DFT results

- rhombohedral Ge5 Pb3 (R3m): MACE-MPA-0 (machine-learned potential) V/N 30 A^3/atom
- hexagonal N1 Ta1 (P6̄2m): PBEsol V/N 11 A^3/atom [experiment: volume = 11.34 Å³/atom (diffraction)]
- tetragonal Ag1 Au1 Co4 Y6 (I4/mmm): HSE06 (remark: doubtful) V/N 22 A^3/atom
- tetragonal Eu1 O6 Sr1 Ti2 (I4̄2m): MACE-MPA-0 (machine-learned potential) V/N 12 A^3/atom
- NbTe2 (Fmm2): LDA V/N 25 A^3/atom [experiment: NbTe2 (C2/m): volume = 26.20 Å³/atom (diffraction)]
- rhombohedral Hg1 K4 P2 (R3̄m): PBEsol V/N 35 A^3/atom [experiment: volume = 35.78 Å³/atom (diffraction)]
- rutile SnO₂, -0.75% biaxial strain in the (100) plane: LDA V/N 12 A^3/atom [experiment: unstrained SnO2 (P42/mnm): volume = 11.91 Å³/atom (diffraction)]
- cubic In1 Ru4 Ti1 (F4̄3m): HSE06 V/N 15 A^3/atom